Computed values

- C20H18Br4Cl2I2N2O2 [P-1]: r²SCAN+rVV10 atomic volume 13.0 Å3/atom
- orthorhombic Sr4Ga3Si [Pmm2]: DFT (r2SCAN) atomic volume 30.3 Å3/atom
- triclinic Li4Fe3Nb2V3O16 [P1]: r²SCAN+U atomic volume 10.4 Å3/atom
- orthorhombic BaLuAgSe3 [Cmcm]: r²SCAN+rVV10 atomic volume 26.0 Å3/atom
- BaPd3In5 [Cmcm]: DFT (r2SCAN) atomic volume 24.0 Å3/atom
- orthorhombic CsBeMnSe3 [Cmcm]: r²SCAN+rVV10 atomic volume 25.0 Å3/atom
- rhombohedral Cs3Pu3SbSe8 [R-3m]: r²SCAN+rVV10 atomic volume 34.8 Å3/atom
- MnFePtAl [F-43m]: DFT (r2SCAN) atomic volume 13.7 Å3/atom
- tetragonal CaSnBi2 [P4/mmm]: r²SCAN+rVV10 atomic volume 29.8 Å3/atom
- tetragonal CrPt2Cu [I4/mmm]: DFT (r2SCAN) atomic volume 13.9 Å3/atom
- monoclinic ZnVCl4 [P2/m]: r²SCAN+U+rVV10 atomic volume 21.3 Å3/atom
- tetragonal BaCa2SbP [P4mm]: r²SCAN+rVV10 atomic volume 37.7 Å3/atom
- monoclinic FePd8Al2 [C2/m]: DFT (r2SCAN) atomic volume 14.5 Å3/atom
- tetragonal Ru2TiIn [P4/mmm]: DFT (r2SCAN) atomic volume 15.4 Å3/atom
- tetragonal Pd2PtCu5 [I4/mmm]: DFT (r2SCAN) atomic volume 12.9 Å3/atom
- C3H6NNaO4 [P21/c]: r²SCAN+rVV10 atomic volume 8.5 Å3/atom [experiment: volume 9.08 Å³/atom (293 K, diffraction)]
- Pt5ZnGe [P4/mmm]: DFT (r2SCAN) atomic volume 15.6 Å3/atom
- monoclinic Pb3Fe2(PO4)4 [P2_1/c]: r²SCAN+U atomic volume 13.7 Å3/atom [experiment: volume 13.54 Å³/atom (diffraction)]
- tetragonal Ga2GeBi [I-42d]: r²SCAN+rVV10 atomic volume 26.8 Å3/atom
- orthorhombic DyYS2Br2 [Pmm2]: r²SCAN+rVV10 atomic volume 29.0 Å3/atom
- Nb2VSi2 [P4/mbm]: DFT (r2SCAN) atomic volume 15.1 Å3/atom
- triclinic Cs2TlUI8 [P-1]: r²SCAN+U atomic volume 52.4 Å3/atom
- triclinic Cs2Sb4O7 [P-1]: DFT (r2SCAN) atomic volume 22.6 Å3/atom
- hexagonal Cs2CrCl6 [P6_3mc]: r²SCAN+U+rVV10 atomic volume 28.1 Å3/atom
- BaPr2PtO5 [P4/mbm]: DFT (r2SCAN) atomic volume 15.5 Å3/atom
- triclinic HgIn2Te2Se2 [P1]: r²SCAN+rVV10 atomic volume 31.9 Å3/atom
- tetragonal LaAu5Ga2Sn [P4/mmm]: DFT (r2SCAN) atomic volume 20.1 Å3/atom
- orthorhombic Ce3AuS6 [Cmc2_1]: DFT (r2SCAN) atomic volume 23.9 Å3/atom
- monoclinic SrAu3Si2 [C2/m]: DFT (r2SCAN) atomic volume 20.2 Å3/atom
- monoclinic Hf2TiPd4P4 [Pm]: DFT (r2SCAN) atomic volume 16.1 Å3/atom
- BaPdPt2 [R-3m]: DFT (r2SCAN) atomic volume 20.3 Å3/atom
- orthorhombic SrGe2O5 [Cmce]: DFT (r2SCAN) atomic volume 11.4 Å3/atom